DFT results

rigid-ion Morse (force field) gives octalithium stannate (Li₈SnO₆) (space group P6₃cm) a volume of 10 Å3/atom. In experiments on Li8SnO6 (R-3), the volume is 8.77 Å³/atom (diffraction). DFT (PBE) predicts that SnSi₂ (space group P3m1) has a volume of 25 Å3/atom. DFT (PBEsol) predicts that GaAlAsSb (space group R3m) (remark: doubtful) has a G_Hill of 30.71 GPa, an E_VRH of 78.37 GPa, an elastic stiffness coefficient c11 of 100.5 GPa, an elastic stiffness coefficient c12 of 39.38 GPa, an elastic stiffness coefficient c13 of 31.53 GPa and an elastic stiffness coefficient c33 of 119.0 GPa. PET-MAD-S 1.6 (machine-learned potential) predicts that ZrHfCN (space group P4/mmm) has an elastic stiffness coefficient c44 of 139.0 GPa, a Poisson's ratio (Voigt–Reuss–Hill average) of 0.197, a longitudinal wave speed c_L in a polycrystal of 6.532 km s⁻¹, a shear sound speed (polycrystalline) of 4.011 km s⁻¹ and a θ_D from elastic constants of 570.2 K. LAK gives SnTiMoS6 (space group Cm) (remark: doubtful: it includes the strain energy of another functional's geometry) a heat of formation of -0.8 eV atom⁻¹. DFT-LDA predicts that GaB5N4P2 (space group Amm2) (at 3 GPa) has a computed VBM–CBM gap of 0.6 eV. MACE-MPA-0+D3(BJ) (machine-learned potential) predicts that cinnabar-type cadmium telluride has an elastic stiffness coefficient c44 of 18.57 GPa, a Poisson's ratio (Voigt–Reuss–Hill average) of 0.337, a longitudinal wave speed c_L in a polycrystal of 3.325 km s⁻¹, a shear sound speed (polycrystalline) of 1.648 km s⁻¹ and a θ_D from elastic constants of 175.9 K. Experiment gives CdTe (F-43m) a Poisson's ratio of 0.4. Experiment gives CdTe (cubic, F-43m) a Debye temperature of 160 K. Experiment gives CdTe (zincblende, F-43m) a longitudinal speed of sound of 3.4 km/s (300 K) and a transverse speed of sound of 1.7 km/s (300 K). vdW-DF-cx gives Al₅Ag₂Co (space group P3̄m1) a DOS near E_F (about ±0.2 eV) of 0.452 states/eV per atom, a spin polarisation of the electronic states near the Fermi level of -3.88 % and a largest on-site spin moment of 0.539 μB. SevenNet-0 (machine-learned potential) predicts that OsCaO₂Te (space group P4/mmm) has a heat of formation of -0.9 eV atom⁻¹. r2SCAN meta-GGA gives manganese (Mn) (space group Im3̄m) a volume of 11 Å3/atom. When Mn (I-43m) is measured, the volume is 12.21 Å³/atom (298 K, diffraction). r2SCAN meta-GGA gives zinc-blende tantalum nitride (remark: without LO-TO splitting) a highest Γ-point phonon frequency of 365 cm⁻¹. Stillinger-Weber (force field) gives ordered CdS₀.₆Se₀.₄ (space group R3m) (+2% biaxial strain in the (0001) plane) a volume of 27 Å3/atom.